Benchmark for C40H60N2O6 (P-1)

Volume: calculated: rVV10 7.916 Å³/atom | measured: 8.25 Å³/atom (120 K, diffraction)